Simulation summary

zinc silicate in I4̄2m, no. 121, -0.5% uniaxial strain along [001]; PBE0; calculated smallest direct gap: 5.859 eV [experiment: unstrained Zn2SiO4 (willemite, R-3): band gap = 5.4 eV]
HfZrCu4 in F-43m; DFT-r2SCAN; volume: 15 Å³ per atom
HfTi₃C₂As₂ in P3m1, no. 156; DFT-r2SCAN; volume: 14 Å³ per atom
BaCaTe₂ in P4/mmm, no. 123; DFT-PBEsol; mean electronic relative permittivity: 6.630; long-wavelength refractive index (mean over directions): 2.575
IrGa₂ in Fm3̄m, no. 225; PET-OMAD-S (machine-learned potential) (remark: without LO-TO splitting); highest zone-center phonon frequency: 183 cm⁻¹
Na₂TlInF₆ in R3, no. 146; SevenNet-0 (machine-learned potential); elastic constant C44: 11.81 GPa; Poisson's ratio (Hill average): 0.318; longitudinal speed of sound in a polycrystal: 3.079 km/s; transverse speed of sound in a polycrystal: 1.591 km/s; elastic Debye temperature: 206.3 K
CdHg₄Te₅ in R3m, no. 160; DFT-PBEsol (remark: without LO-TO splitting); highest zone-center phonon frequency: 148 cm⁻¹ [experiment: Hg0.8Cd0.2Te (alloy, F-43m): highest zone-centre phonon = 154.2 cm⁻¹ (film, 30 K, far-infrared reflectivity)]
Pt3Cu2 in R-3m; DFT-HSE06 (remark: without LO-TO splitting); highest zone-center phonon frequency: 229 cm⁻¹